{"formula": "Hg₂Sb₂Se₅S", "case": "2D form", "xc": "PBEsol+D3", "valence band maximum below the vacuum level [eV]": 5.51}
{"formula": "Nb3CN2", "sg": "P-6m2", "case": "neutral C vacancy, 24-atom cell, from the pure elements", "xc": "r2SCAN+D3(BJ)", "E_f [eV]": 2.15}
{"formula": "hexagonal VNb₂CN₂", "sg": "P6̄m2, #187", "case": "substitutional molybdenum impurity at the vanadium site, 1 in 4", "xc": "DFT (PBEsol)", "energy of substitution [eV]": 0.57}
{"formula": "(110)-oriented B2 AlNi surface", "case": "22.5 Å film", "xc": "DFT (LDA)", "vacuum work function [eV]": 4.81, "observed": "work function 4.8 eV (single crystal, (110) face)"}